When Zn4S2SeTe (P4mm) is calculated with PET-MAD-S 1.6 (machine-learned potential), the ΔEf is -0.57 eV/atom.

We ran HSE06 on Lu2S2Te (Immm) and found that its ΔEf is -2.01 eV/atom.

We ran RPA@r²SCAN on CsK2I3 (cesium potassium iodide) (P-3m1) and found that its ΔEf is -1.87 eV/atom.

When Ba2CuPdSn6 (Amm2) is calculated with HSE06, the ΔEf is -0.57 eV/atom.

We ran RPA@r²SCAN on HfPt3S8 (hafnium platinum sulfide) (P-3m1) and found that its ΔEf is -0.80 eV/atom.

We ran PBEsol on SrZnSb (strontium zinc antimonide) (P63/mmc) and found that its ΔEf is -0.58 eV/atom.

We ran PET-OMAD-S (machine-learned potential) on B2Al2NP3 (C2) and found that its ΔEf is -0.44 eV/atom.

When ordered Sr0.5Ca0.5Br (R-3m) is calculated with PBEsol, the ΔEf is -1.49 eV/atom.

We ran PBEsol on intermetallic Ca4La3YZn4 (Cm) (remark: doubtful: it relaxed to a cell whose proportions differ from the given one's by over 8%) and found that its ΔEf is -0.15 eV/atom.

When CuK4RbO2S (P4/mmm) is calculated with MS-B86bl, the ΔEf is -0.99 eV/atom.

When TiZnNi6 (Cmmm) is calculated with r2SCAN, the ΔEf is -0.21 eV/atom.

We ran PBEsol on Zr4AlGe (I422) and found that its ΔEf is -0.58 eV/atom.

We ran AM05 on magnesium niobate (C2/m) (remark: doubtful: it includes the strain energy of another functional's geometry) and found that its ΔEf is -2.64 eV/atom. In the lab, MgNb2O6 (Pbcn) shows a formation enthalpy of -2576 kJ/mol (powder, DSC heat of reaction of MgO with Nb2O5).

When CsKCa2P2 (cesium potassium calcium phosphide) (P4mm) is calculated with LDA, the ΔEf is -0.86 eV/atom.

We ran PBEsol on Na3PSe3S (R3m) and found that its ΔEf is -0.79 eV/atom.

We ran SCAN on Mg2Cd2SeTe3 (R3m) (remark: doubtful: it includes the strain energy of another functional's geometry) and found that its ΔEf is -0.81 eV/atom.

We ran PBEsol on Cd6S2Te3Se (Cm) and found that its ΔEf is -0.46 eV/atom.

We ran PBEsol on intermetallic PtNi7 (Fm-3m) and found that its ΔEf is -0.02 eV/atom.

When BaCaAg4Si4 (Cmmm) is calculated with r2SCAN, the ΔEf is -0.26 eV/atom.

When LiBaSeH (P4/nmm) is calculated with r²SCAN+D4, the ΔEf is -1.29 eV/atom.

When intermetallic Hf2ZrIn3 (Cmmm) is calculated with PET-OMat-S (machine-learned potential), the ΔEf is -0.22 eV/atom.

When AuSbS2 (Pnma) is calculated with optB88-vdW, the ΔEf is -0.19 eV/atom.

When CdLaSn (P63/mmc) is calculated with HSE06, the ΔEf is -0.68 eV/atom.

When intermetallic Y3Ag2Al (P-3m1) is calculated with PBEsol, the ΔEf is -0.38 eV/atom.

We ran LDA on Ga4AlP5 (R3m) (remark: doubtful: it includes the strain energy of another functional's geometry) and found that its ΔEf is -0.45 eV/atom.

We ran r2SCAN on SrAu2SiSSe3 (P1) and found that its ΔEf is -0.84 eV/atom.

When intermetallic CoCuGa2 (I-4m2) is calculated with PBEsol, the ΔEf is -0.18 eV/atom.

When SnWS2Se2 (Cm) is calculated with HSE06 (remark: doubtful: it includes the strain energy of another functional's geometry), the ΔEf is -0.23 eV/atom.

When δ-Al3Pd2 (P-3m1) is calculated with HSE06, the ΔEf is -0.92 eV/atom.

When In2CuAgSeS3 (P1) is calculated with MACE-MPA-0 (machine-learned potential), the ΔEf is -0.46 eV/atom.

When intermetallic Mg4InSn (P4/mmm) is calculated with MS-B86bl, the ΔEf is -0.10 eV/atom.

We ran MS-PBEl on ReRh2 (Immm) and found that its ΔEf is -0.13 eV/atom.